alpha-ZnP2: calculated and measured properties

Debye temperature
- experiment: 465 K (α)
- calculated, r²SCAN: 446 K

Density
- experiment: 3.51 g/cm³ (tetragonal)
- calculated, r²SCAN+rVV10: 3.62 g/cm³
- calculated, HSE: 3.53 g/cm³
- calculated, GGA-PBEsol: 3.644 g/cm³
- calculated, r²SCAN: 3.59 g/cm³

Volume
- experiment: 19.99 Å³/atom (diffraction)
- experiment: 19.82 Å³/atom (diffraction)
- calculated, PET-MAD-S 1.6 (machine-learned potential): 19.68 Å³/atom
- calculated, MACE-MPA-0+D3(BJ) (machine-learned potential): 19.29 Å³/atom
- calculated, GGA-PBEsol: 19.33 Å³/atom
- calculated, HSE: 19.99 Å³/atom
- calculated, LDA: 18.93 Å³/atom
- calculated, r²SCAN: 19.65 Å³/atom
- calculated, PET-OMat-S (machine-learned potential): 20.21 Å³/atom
- calculated, r²SCAN+rVV10: 19.44 Å³/atom